Calculated properties

Calculations on Ge substituting for Ti (site 2 of 5) in HfTi5N4O6 (Cm) (1 in 15) with DD-RSH-CAM yield a computed widest gap near the Fermi level of 3.652 eV and a computed gap between filled and empty levels of 3.652 eV.

With hybrid DFT (HSE06), we obtain for Ca2Sb2O7 (Imma) a computed widest gap near the Fermi level of 3.851 eV and a computed gap between filled and empty levels of 3.851 eV. Measurements on it find a band gap of 4.5 eV (orthorhombic, powder, UV-vis diffuse reflectance).

With B3LYP, we obtain for Ag2CdSnSe4 (Pm) (remark: doubtful) a computed widest gap near the Fermi level of 0.318 eV and a computed gap between filled and empty levels of 0.318 eV.

Calculations on neutral interstitial Si (Si<sub>i</sub>) in magnesium orthosilicate (I-42d, No. 122) (56-atom host supercell) with DFT-LDA yield a computed widest gap near the Fermi level of 1.984 eV and a computed gap between filled and empty levels of 1.984 eV. In experiments on undoped Mg2SiO4 (forsterite, Pnma), the band gap is 8.4 eV (single crystal).

Calculations on Cl at the O position (Cl<sub>O</sub>) in Rb<sub>2</sub>Cs<sub>2</sub>OBr<sub>2</sub> (I4/mmm, No. 139) (1 in every 5 substituted) with hybrid DFT (HSE06) yield a computed widest gap near the Fermi level of 2.010 eV and a computed gap between filled and empty levels of 0.000 eV.

Calculations on W at the In position (W<sub>In</sub>) (site 1 of 2) in bixbyite indium sesquioxide (1 in every 16 substituted) with DFT (PBEsol) (remark: doubtful: the moment doesn't fit the electron count, so bands are partly filled on this k-mesh) yield a computed widest gap near the Fermi level of 1.100 eV and a computed gap between filled and empty levels of 0.000 eV. When undoped In2O3 (cubic, Ia-3) is measured, the band gap is 2.6 eV (indirect, forbidden).

With DFT-LDA, we obtain for BiScSr<sub>2</sub>O<sub>6</sub> (P2<sub>1</sub>/c, No. 14) a computed widest gap near the Fermi level of 2.171 eV and a computed gap between filled and empty levels of 2.171 eV.

Calculations on S at the P position (S<sub>P</sub>) (next to 4 In) in AlIn<sub>4</sub>P<sub>2</sub>As<sub>3</sub> (Imm2, No. 44) (1 in every 6 substituted) with AM05 yield a computed widest gap near the Fermi level of 0.302 eV and a computed gap between filled and empty levels of 0.000 eV.

Calculations on Sb at the Te position (Sb<sub>Te</sub>) (site 3 of 4) in ZnCd<sub>5</sub>S<sub>2</sub>Te<sub>4</sub> (P1, No. 1) (1 in every 8 substituted) with hybrid DFT (HSE06) yield a computed widest gap near the Fermi level of 0.666 eV and a computed gap between filled and empty levels of 0.000 eV.

Calculations on a neutral vacant O site (Va<sub>O</sub>) (next to 1 Si) in Zn<sub>2</sub>Si<sub>3</sub>O<sub>8</sub> (C2/m, No. 12) (39-atom host supercell) with hybrid DFT (HSE06) yield a computed widest gap near the Fermi level of 4.226 eV and a computed gap between filled and empty levels of 4.226 eV.

With DFT (PBEsol), we obtain for a neutral vacant P site (Va<sub>P</sub>) (site 1 of 6) in Al<sub>4</sub>In<sub>3</sub>P<sub>6</sub>As (Cm, No. 8) (42-atom host supercell) a computed widest gap near the Fermi level of 0.942 eV and a computed gap between filled and empty levels of 0.000 eV.

Calculations on Hg<sub>3</sub>Cd<sub>2</sub>STe<sub>4</sub> (Cm, No. 8) with HISS yield a computed widest gap near the Fermi level of 0.541 eV and a computed gap between filled and empty levels of 0.541 eV.

Calculations on Be substituting for Ge in GeBi2Te4 (R-3m) (1 in 4) with r2SCAN+rVV10 yield a computed widest gap near the Fermi level of 0.900 eV and a computed gap between filled and empty levels of 0.900 eV. In the lab, undoped GeBi2Te4 (R-3m) shows a band gap of 0.2 eV (0 K).

With PBE0-1/3, we obtain for MgZn3S4 (P-43m) a computed widest gap near the Fermi level of 4.876 eV and a computed gap between filled and empty levels of 4.876 eV. Experimentally, Zn0.75Mg0.25S (alloy, P63mc) has a band gap of 3.95 eV (film, 300 K, optical transmission).

With hybrid DFT (HSE06), we obtain for VNiO<sub>4</sub> (C2/c, No. 15) a computed widest gap near the Fermi level of 1.440 eV, a computed gap between filled and empty levels of 1.440 eV and a largest spin moment on one atom of 0.940 μB.

With AM05, we obtain for Hg substituting for Na in NaHF2 (Pnnm) (1 in 8) a computed widest gap near the Fermi level of 3.929 eV and a computed gap between filled and empty levels of 0.235 eV.